Relaxed structures from a DFT study of ZnO (P63mc) with V on 6.25% of the Zn sites (2.6×10²¹ cm⁻³); periodic array of neutral dopants, at the undoped r2SCAN lattice

They can include metastable forms, forms that only their symmetry keeps from distorting, and reference structures, such as a clean host or a free molecule. Many lattices were held, and may come from another functional.

A doped cell (VZn15O16, net moment 2.1 μB), relaxed in r2SCAN on the undoped crystal's lattice:
{"group": "P3m1", "cell": {"a": 6.471, "c": 10.423}, "sites": [["O", "1b", "1/3", "2/3", 0.4404], ["O", "1b", "1/3", "2/3", 0.9386], ["O", "1c", "2/3", "1/3", 0.1801], ["O", "1c", "2/3", "1/3", 0.6936], ["O", "3d", 0.1666, 0.3332, 0.1892], ["O", "3d", 0.1666, 0.3332, 0.6902], ["O", "3d", 0.335, 0.1675, 0.44], ["O", "3d", 0.3399, 0.17, 0.9409], ["V", "1c", "2/3", "1/3", 0.9962], ["Zn", "1b", "1/3", "2/3", 0.2519], ["Zn", "1b", "1/3", "2/3", 0.7478], ["Zn", "1c", "2/3", "1/3", 0.5022], ["Zn", "3d", 0.1669, 0.3337, 0.4993], ["Zn", "3d", 0.1685, 0.337, 0.0015], ["Zn", "3d", 0.3307, 0.1653, 0.2522], ["Zn", "3d", 0.3308, 0.1654, 0.7454]]}
